Simulation summary

| Crystal | Symmetry | System | Theory | Remark | Result | expt. |
|---|---|---|---|---|---|---|
| ThMo2Ge2C | No. 123 | - | r2SCAN+rVV10 | - | formation energy per atom -0.5 eV/atom | - |
| Nb2Mn3Co | P63/mmc | - | r²SCAN | - | theoretical density 8.10 g/cc; E_compound − E_competing phases 40 meV per atom; cohesive energy of the solid 4.63 eV/atom; Fermi-level density of states 0.79 per eV per atom | - |
| CuHg8Zn7O16 | No. 12 | - | r2SCANh | - | calculated bandgap 1.7 eV | - |
| Sr2ZnS3 | Pnma | - | HSE06 | - | calculated minimum vertical gap between the valence and conduction bands 3.37 eV; calculated E_gap with SO coupling 3.36 eV | - |
| Hf2PSe2 (0001) | No. 166 | - | r2SCAN+D4 | - | work function φ 5.2 eV | - |
| Sr3SeO6 | No. 148 | - | r²SCAN | - | elongation of the Wulff polyhedron 1.07; flatness of the minimum-surface-energy crystal shape 1; percentage area of the main crystallographic form in the equilibrium habit 41 %; ⟨γ⟩_Wulff 0.89 J m⁻²; formation energy E_f of 5 nm NPs -2.190 eV/atom; sphericity of the Wulff shape 0.94 | - |
| CaRh3Si2 (101) | No. 74 | - | r²SCAN | - | surface energy γ 1.8 J m⁻² | - |
| LiNdSn2O6 (100) | No. 26 | - | r²SCAN | - | surface energy γ 1.5 J m⁻² | - |
| Mn7InN2 | P4/mmm | - | r2SCAN+rVV10 | - | mean atomic volume 13 Å^3/atom | - |
| Sr2ScGaO5 (100) | No. 46 | - | r²SCAN | perhaps lowered by a distortion | surface energy γ 1.3 J m⁻² | - |
| InSbSe | No. 62 | - | r2SCAN+rVV10, harmonic | - | min ω_opt(Γ) (r2SCAN, < 0 if imaginary) 28 cm⁻¹; r2SCAN frequency of the highest-lying Γ phonon before the LO-TO correction 220 cm⁻¹; lowest phonon frequency at cell-doubling wave vectors from r2SCAN (negative values denote imaginary modes) 17 cm⁻¹; frequency of the most unstable phonon mode from r2SCAN (negative, or 0 if all modes are stable) 0 cm⁻¹; maximum phonon frequency (r2SCAN) 220 cm⁻¹; average phonon frequency (r2SCAN) 121 cm⁻¹ | - |
| dimagnesium titanate | No. 46 | - | r²SCAN | - | K0 148 GPa | Mg2TiO4 (cubic inverse spinel, Fd-3m): bulk modulus 148 GPa (powder, 300 K, high-pressure XRD) |
| KInTe2 | No. 140 | - | r2SCAN+rVV10 | - | shear modulus G 14 GPa; Young's modulus 34.5 GPa | - |
| Ba3Ag2S4 | No. 15 | - | HSE06 | - | calculated minimum vertical gap between the valence and conduction bands 2.93 eV; calculated E_gap with SO coupling 2.92 eV | - |
| Co19Si8B4 | No. 5 | - | r²SCAN | - | largest site-resolved magnetic moment 1.11 Bohr magnetons; μ0M 0.61 T; abs(P(EF)) 5 %; magnetic energy difference ΔE = E_other − EFM (lowest-energy other order) 23 meV per magnetic atom | - |
| Y2CoRu3 | R-3m | - | r²SCAN | - | formation energy per atom -0.3 eV/atom | - |
| mercury(I) tungstate | No. 15 | - | HSE06 | - | calculated minimum vertical gap between the valence and conduction bands 2.78 eV | - |
| Pb2Bi2NiTi3O12 | No. 1 | - | r2SCAN+U+rVV10 | - | net magnetization 0.0 μB/atom | - |
| NaCo2In9 | P6/mmm | - | r2SCAN+rVV10 | - | elongation of the Wulff polyhedron 1; flatness of the minimum-surface-energy crystal shape 1.07; percentage area of the main crystallographic form in the equilibrium habit 42 %; ⟨γ⟩_Wulff 0.87 J m⁻²; formation energy E_f of 5 nm NPs 0.093 eV/atom; sphericity of the Wulff shape 0.97 | - |
| Ag2CdGeTe3Se | No. 8 | - | r2SCAN+rVV10 | - | mean atomic volume 30 Å^3/atom | - |
| Ca3Ni6Sb4As2 | Immm | (130) surface | BEEF-vdW, on RPBE's structures | - | E_ads(C) from BEEF-vdW 2.65 eV; ΔE_CH3* (BEEF-vdW) 0.93 eV; BEEF-vdW adsorption energy difference E_ads(C) − E_ads(CH3) 1.72 eV | - |
| Ba11W4O23 | P1 | - | r²SCAN | - | mean atomic volume 17 Å^3/atom | - |
| antiperovskite Sc3AlN (110) | - | - | r2SCAN+rVV10 | - | work function φ 2.8 eV | - |
| DyPt2Si2 | No. 129 | - | r²SCAN | - | mean atomic volume 17 Å^3/atom | - |
| half-Heusler ScAuSn | F-43m | - | HSE06 | - | calculated minimum vertical gap between the valence and conduction bands 1.69 eV; theoretical density 8.89 g/cc; E_compound − E_competing phases -166 meV per atom | - |
| Mg2SnN | No. 194 | - | r²SCAN | - | formation energy per atom -0.6 eV/atom | - |
| Y2MgTe | No. 63 | - | r2SCAN+rVV10 | - | net magnetization 0.0 μB/atom | - |
| hexagonal lanthanum trichloride | - | - | r²SCAN | - | theoretical density 3.77 g/cc; cohesive energy of the solid 4.75 eV/atom | density 3.84 g/cm³ (298 K), cohesive energy 4.84 eV per atom (heats of formation) |
| SrPbO2 | No. 11 | - | r²SCAN | - | formation energy per atom -2.1 eV/atom | - |
| SrCu6Si2 (001) | No. 123 | - | r²SCAN | - | H adsorption energy (r2SCAN) -0.28 eV; E_ads of CH3 (r2SCAN) 0.34 eV; difference in adsorption energy (H minus CH3) at the r2SCAN level -0.63 eV | - |
| spinel tricobalt tetraselenide (100) | No. 227 | slab: large | r²SCAN | - | F adsorption energy (r2SCAN) -0.261 eV | - |
| Ni5AsTe2 | No. 139 | - | r2SCAN+rVV10 | - | theoretical density 8.03 g/cc; E_compound − E_competing phases 11 meV per atom; cohesive energy of the solid 4.27 eV/atom; Fermi-level density of states 0.64 per eV per atom | - |